Computed values

Measurements on GaInO3 (β-Ga2O3 type, C2/m) find a band gap of 3.3 eV (approximate). We ran HSE06@PBE on rhombohedral GaInO3 (R32) and found that its calculated Eg^dir is 3.031 eV.

We ran DFT-PBE on Al2PAs (Cc) (remark: doubtful: it includes the strain energy of another functional's geometry) and found that its formation energy from the elements is -0.55 eV per atom.

Measurements on unstrained SiC (F-43m) find a volume of 10.35 Å³/atom (diffraction). We ran revPBE on 3C-carborundum (F-43m) ((001)-plane biaxial strain: +1.5%) and found that its atomic volume is 10.8 Å^3/atom.

We ran DFT-r2SCAN on rhombohedral Ca2Se2Te3Zn3 (R3m) and found that its atomic volume is 31.0 Å^3/atom.

When W3NbS4Te4 (P3m1) is calculated with r²SCAN+D3(BJ) (remark: doubtful), the DOS within ~0.4 eV of EF is 0.234 states/eV per atom.

When low-temperature orthorhombic La2NiO4 is calculated with PBE+U, the magnetization M is 0.00 Bohr magnetons per atom.

When monoclinic Al4B4N5P3 (Pm) is calculated with RPBE, the DOS within ~0.4 eV of EF is 0.138 states/eV per atom.

We ran DFT-PBE on monoclinic Ge2O6Ti (C2) ((001)-plane biaxial strain: +2.25%) and found that its energy difference ΔE with respect to the unstrained lattice is 1.538 meV atom⁻¹ and its average in-plane stress (tensile positive) is 1.014 GPa.

When trigonal As2Ga3P (P3m1) is calculated with DFT-PBEsol, the lattice constant a is 3.950 Å, the lattice parameter c is 19.34 Å, the density ρ is 4.957 g/cc, the average nearest-neighbor distance is 2.400 Å, the d_min(Ga–first shell) is 2.355 Å and the longest Ga–X distance (X = first-shell neighbor) is 2.450 Å.

We ran PET-OMat-S (machine-learned potential) on PtNi6CuAl8 (Pmmm) and found that its Voigt–Reuss–Hill shear modulus is 62.80 GPa and its aggregate Young's modulus Y (VRH) is 166.0 GPa.

We ran DFT-PBE on tetragonal HfTiO4 (hafnium titanate) (P-4m2) (P = 12 GPa) (remark: doubtful) and found that its electron effective mass m* is 1.04 m_e.

As measured, unstrained GeO2 (rutile, P42/mnm) has a band gap of 4.68 eV (10 K, optical absorption). When monoclinic GeO2 (germanium oxide) (Cc) ((001)-plane biaxial strain: +0.75%) is calculated with HSE06@PBE, the calculated Eg^dir is 5.172 eV.